Computed values

Formula  Space group  System  Theory  Average volume per atom [Å^3/atom]  experimental value
zinc-blende mercuric selenide  -  (001)-plane biaxial strain: +1.5%  GGA-PBEsol  29.2  unstrained HgSe (F-43m): volume 28.15 Å³/atom (diffraction)
WZr4C5  R-3m  -  MACE-MPA-0 (machine-learned potential)  12.6  -
Cd2HgSTe2  Imm2  +1.6% uniaxial strain along [001]  PET-OMAD-S (machine-learned potential)  31.1  -
rutile (titania)  -  (110)-plane biaxial strain: +1.5%  GFN1-xTB (tight binding)  9.5  unstrained TiO2 (P42/mnm): volume 10.38 Å³/atom (diffraction)
ordered GaP0.5Sb0.5  P3m1  P = 3 GPa  PET-MAD-S 1.6 (machine-learned potential)  23.4  -
GeSi2N4  Pm  at 10 GPa  GFN1-xTB (tight binding)  11.1  -
Ba3B6Ge2O16  P-1  -  GGA-PBEsol  11.9  volume 11.74 Å³/atom (293 K, diffraction)
Sc2GaN3  P-3m1  +1.2% biaxial strain in the (0001) plane  LAK  11.2  -
ScGaTe2H2  Pmm2  -  PET-MAD-S 1.6 (machine-learned potential)  18.6  -
ZnCd5Te6  P31m  +1% biaxial strain in the (0001) plane  WC  33.1  -
Mo3Re7  P3m1  -  GGA-PBEsol  14.9  -
ordered Ta0.75Nb0.25C  Pmm2  [001] axis strained uniaxially by +0.5%  GGA-PBE  11.7  -
MgSnO2  P4mm  P = 2 GPa  PET-MAD-S 1.6+D3(BJ) (machine-learned potential)  16.0  -
VNbO4  Cmmm  -  SevenNet-0 (machine-learned potential)  11.7  -
LaAlSe3  P6_3/mmc  -  SevenNet-l3i5 (machine-learned potential)  28.2  -
In3GaN3As  Pm  [100] axis strained uniaxially by -2.4%  GFN1-xTB (tight binding)  17.8  -
KBa2V3O9  P-3m1  -  PBE+U  12.4  -
spinel tin(IV) nitride  Fd-3m  -  r2SCAN meta-GGA  13.2  -
Mg3S2Se  I-4m2  -  DFT-LDA  23.5  -
ordered Hf0.5Zr0.5SnSe4  C2  (010)-plane biaxial strain: -2%  PET-MAD-S 1.6+D3(BJ) (machine-learned potential)  30.7  -
TaCr5N6  P-6m2  -  GGA-PBE  8.6  -
ordered Ti1.5Zr0.5NbN3  P3m1  -  GGA-PBE  10.4  -
ordered In0.4Ga0.6Sb  I-4m2  (001)-plane biaxial strain: +1.6%  PET-OMat-S+D3(BJ) (machine-learned potential)  31.6  -
Mg5Zn2O7  I4/mmm  [001] axis strained uniaxially by +2.4%  SevenNet-l3i5 (machine-learned potential)  9.9  -